| Compound | Space group | System | Functional | Volume [Å³/atom] | measured |
|---|---|---|---|---|---|
| Mg6S5Se | C2/m | - | DFT-r2SCAN | 18 | - |
| Co2NdMgP2 | P-3m1 | - | DFT-PBEsol | 15 | - |
| TaVCN | Imm2 | - | MACE-MPA-0 (machine-learned potential) | 10 | - |
| AlCd2NaS4 | I-42m | - | DFT-PBEsol | 24 | - |
| GaIn2Sc3 | P4/mmm | - | r2SCAN+D3(BJ)-ATM+SOC | 21 | - |
| Ba3OS2 | P-3m1 | +1.6% uniaxial strain along [1-100] | LAK | 30 | - |
| Pt8Ir3Co | C2/m | - | MACE-MPA-0 (machine-learned potential) | 15 | - |
| Li2SiSe2S | Cc | - | DFT-HSE06 | 22 | - |
| PdNbTa2 | P4/mmm | - | PET-OMat-S (machine-learned potential) | 17 | - |
| SrBaLiO6I | R3 | - | DFT-PBEsol | 13 | - |
| MgV2O6 | C2/m | -2.4% biaxial strain in the (010) plane | DFT-r2SCAN | 13 | unstrained MgV2O6 (C2/m): volume 11.28 Å³/atom (diffraction) |
| Sn6SiO8 | F-43m | - | r2SCAN+rVV10 | 18 | Sn6SiO8 (P63mc): volume 18.77 Å³/atom (diffraction) |